Calculated properties

tetragonal Cl5Cs2FIr(100) slab [No. 107], 10.7 Å film; r2SCAN meta-GGA; IP 6.14 eV
monoclinic NbO4Y(010) slab [No. 13], 16.2 Å film; HSE06 hybrid DFT; IP 8.13 eV
orthorhombic CaO3Sn(100) slab, 11.4 Å film; DFT (PBEsol); IP 6.29 eV; vs observed: CaO3Sn (Pnma): ionisation energy 8.305 eV (film, 12 nm, in situ UPS)
Ge3Si [Pmc21], (010) surface, 20.6 Å film, hydrogen-capped; HSE06 hybrid DFT; IP 4.51 eV
tetragonal Mg3MnO4(100) slab [No. 139], 10.6 Å film; r²SCAN+rVV10 (remark: not the ground state); IP 2.22 eV
tetragonal AsNaO4Zn(100) slab [No. 82], 5.1 Å film; r2SCAN meta-GGA; IP 6.25 eV
KIBr2 [R-3m], (11-20) surface, 7.9 Å film; vdW-DF-cx; IP 5.71 eV
ZrS3 [P21/m], sheet, 2 layers; rVV10; IP 6.14 eV
monoclinic Gd2Ge2O7(110) slab [No. 12], 11.1 Å film; DFT (PBEsol); IP 6.21 eV
tetragonal Cl4KTl(001) slab [No. 88], 11.3 Å film; HSE12s; IP 8.85 eV
cubic IrPTe(001) slab [No. 198], 15.1 Å film; r2SCAN meta-GGA; IP 5.08 eV
YClBr2 [C2/m], sheet, 1 layer; HISS; IP 8.94 eV
ordered In0.75Ga0.25Se0.75S0.25, Cd-on-Ga substitution (next to 1 In, 1 S and 2 Se) in a sheet, 1 in 4; DFT-LDA; IP 5.67 eV
rhombohedral AsCsPb(010) slab [No. 160], 6.5 Å film; HISS; IP 3.31 eV
CrCu2S4, 2D sheet; HISS; IP 6.29 eV
trigonal FeH6MgRb2(11-20) slab [No. 164], 11.9 Å film; v2-sregTM; IP 2.58 eV
hexagonal CaSiZn(11-20) slab [No. 194], 4.2 Å film; r2SCAN meta-GGA; IP 3.35 eV
alpha-TeVO4 [P21/c], (001) surface, 18.1 Å film; r²SCAN+rVV10; IP 5.26 eV
melilite-type Ba2CuGe2O7(100) slab, 12.7 Å film; PBEsol+U; IP 3.97 eV
In3Ga2As4Sb [Cm], (010) surface, 8.5 Å film; DFT (PBEsol); IP 4.89 eV
InSbTe2 [R-3m], (10-10) surface, 7.7 Å film; DFT (PBEsol); IP 4.49 eV
F8Ni2Pt, (001) slab, about 8 Å thick (on the ordered crystal's own axes), with Br for the outermost F; r2SCAN meta-GGA; IP 6.49 eV
tetragonal BiCa2F(100) slab [No. 129], 11.6 Å film; r2SCAN meta-GGA; IP 3.11 eV
Se4Te2Zr3, S-on-Te substitution in a sheet, 10% S; r2SCAN meta-GGA; IP 5.38 eV